With HSE06@PBE, we obtain for Al2PSb (space group R3m) (-2% biaxial strain in the (0001) plane) a calculated band gap of 0.8 eV. With PBE+D3(BJ), we obtain for 1T-HfSe2 (space group P-3m1) (+2.4% shear strain between [11-20] and [0001]) a calculated band gap of 0.2 eV. As measured, unstrained HfSe2 (P-3m1) has a band gap of 1.1 eV. Calculations on VFeSb (space group F-43m) (on the lattice of NbFeSb) with r2SCAN (remark: doubtful) yield a bulk modulus of 62 GPa. Calculations on orthorhombic YGe3 (space group Cmcm) (-3% biaxial strain in the (001) plane) with r2SCAN yield a density of states within about 0.2 eV of the Fermi level of 0.284 states/eV per atom, an energy relative to the unstrained cell of 18.71 meV/atom and a mean in-plane stress, positive in tension of -5.089 GPa.